Simulation summary

[EAM (force field)] CoAg3Ti4 [C222]: shear modulus (Hill average) = 33.80 GPa, Young's modulus (Hill average) = 92.68 GPa, highest zone-centre vibration of the computed cell = 277.6 cm⁻¹, Poisson's ratio (Hill average) = 0.371, longitudinal speed of sound in a polycrystal = 4.837 km/s, transverse speed of sound in a polycrystal = 2.190 km/s
[HSE06] Sr4RuFeO8 [Cmmm], neutral H interstitial, 28-atom host supercell: density of states within about 0.4 eV of the Fermi level = 0.042 states/eV per atom, spin polarisation near the Fermi level = -100 %, net spin moment of the cell = 15 μB, largest spin moment on one atom = 4.074 μB
[WC] HgPF6Br, sheet (remark: doubtful): electron affinity = 6.68 eV
[LDA] LaAgOSe [P4/nmm], (100) surface, 10.2 Å film: ionization potential = 3.97 eV
[r2SCAN] RbKCdSi [Amm2]: volume = 35.0 Å³ per atom
[r2SCAN] ZnInAl10 [C2/m]: density of states within about 0.4 eV of the Fermi level = 0.322 states/eV per atom, energy of mixing from ZnAl5 and InAl5 in the Cmmm structure = 11.20 meV/atom
[SevenNet-l3i5 (machine-learned potential)] LaCo2Ga5 [Immm]: formation energy = -0.47 eV per atom
[r2SCAN] La2PtGa [P21/m], (010) surface, 13.0 Å film: surface energy = 0.95 J/m²
[HSE06] CaFeOSe [Pnma], neutral Fe self-interstitial, 32-atom host supercell: calculated widest gap near the Fermi level = 0.999 eV, calculated gap between filled and empty levels = 0.999 eV, net spin moment of the cell = 2 μB, largest spin moment on one atom = 3.544 μB [expt.: CaFeOSe (Pnma): optical gap 1.83 eV (taking the gap as indirect, at room temperature, by optical absorption, on a single crystal)]
[rVV10] TiMo2TaS8 [P-6m2], Re incorporated on the Mo sublattice, 1 in every 6 substituted: lattice constant a = 3.289 Å, lattice constant c = 24.43 Å, mean distance from the doped site to its 6 nearest neighbours = 2.429 Å, change in volume per atom = -0.564 %
[LDA] GaAlBAs3 [Imm2], (100) surface, 11.3 Å thick film (remark: doubtful): work function = 4.91 eV
[BEEF-vdW] TiWCN [P3], vanadium incorporated on the Ti sublattice (site 3 of 3), 1 in every 9 substituted (remark: doubtful: it includes the strain energy of another functional's geometry): substitution energy = 0.59 eV
[PBEsol] CoNb3S6 [P6322], Zr substituting for Nb (site 1 of 2), 1 in 12: substitution energy = -0.67 eV
[SOGGA] chalcopyrite MgSiP2 [I-42d], Hf incorporated on the Mg sublattice, 1 in every 10 substituted: substitution energy = 1.59 eV
[r2SCAN] Hf2CrN3 [Immm], (001) surface, 9.2 Å thick film: density of states within about 0.2 eV of the Fermi level = 0.260 states/eV per atom, spin polarisation near the Fermi level = 17.64 %, largest spin moment on one atom = 2.572 μB
[MS1] GaAlAsSb [P3m1], Ge incorporated on the Sb sublattice (next to 4 Ga), 1 in every 9 substituted (remark: doubtful: it includes the strain energy of another functional's geometry): substitution energy = 0.43 eV
[HSE06] HfZrCGe [P-6m2], neutral missing Zr atom, 32-atom host supercell: density of states within about 0.4 eV of the Fermi level = 0.247 states/eV per atom
[mTASK] SiTe2 [P21/c], sheet, 1L: ionization potential = 5.33 eV
[HSE06] Ga2S3 [Cm]: calculated band gap = 2.60 eV [expt.: Ga2S3 (Cc): band gap 3.2 eV]
[PBEsol] YbGdCu4 [I-4m2] (remark: 4f moments left out): density of states within about 0.4 eV of the Fermi level = 0.888 states/eV per atom, spin polarisation near the Fermi level = -25.13 %, largest spin moment on one atom = 6.817 μB
[HSE06] Pd8CuGe2 [Immm], (001) surface, 5.7 Å thick film: density of states within about 0.2 eV of the Fermi level = 0.443 states/eV per atom
[MS-PBEl] Nb2Ru [P-3m1], (11-20) surface, 4.5 Å film: work function = 4.20 eV
[HSE06] PtNiGe2 [P21/m], (010) surface, 7.2 Å thick film: density of states within about 0.2 eV of the Fermi level = 0.377 states/eV per atom
[HSE06] Pb2SnSSe2 [P-3m1], Ag incorporated on the Sn sublattice, 1 in every 4 substituted: calculated gap between filled and empty levels = 0.000 eV
[rev-vdW-DF2] PbClBr [Pnma], (110) surface, 7.8 Å thick film: electron affinity = 3.58 eV
[r2SCAN] Mo4Cr5 [I4/mmm]: formation energy = 0.24 eV per atom
[PBEsol] Cu2GeTe3 [Imm2], (010) surface, 6.3 Å thick film: work function = 4.76 eV
[PBEsol] Fe2Co3Ge [P-3m1] (remark: doubtful): density of states within about 0.4 eV of the Fermi level = 0.929 states/eV per atom, spin polarisation near the Fermi level = -56.65 %
[r2SCAN] MgZr4InC2 [P-6m2], neutral missing Mg atom, 32-atom host supercell: density of states within about 0.4 eV of the Fermi level = 0.482 states/eV per atom
[r2SCAN] Mg2PdGa3 [P63/mmc], Al incorporated on the Ga sublattice, 1 in every 18 substituted: density of states within about 0.4 eV of the Fermi level = 0.242 states/eV per atom
[HSE06] UIrSi3 [I4mm], Pd substituting for Ir, 1 in 5: density of states within about 0.4 eV of the Fermi level = 0.299 states/eV per atom, spin polarisation near the Fermi level = 19.07 %, net spin moment of the cell = 13.54 μB, largest spin moment on one atom = 2.438 μB
[PBEsol] MgPb5S2Se4 [P-1], Sb incorporated on the Pb sublattice (next to 6 Se), 1 in every 20 substituted: lattice constant a = 4.201 Å, lattice constant b = 8.407 Å, lattice constant c = 9.430 Å, mean distance from the doped site to its 6 nearest neighbours = 2.906 Å, change in volume per atom = -0.509 %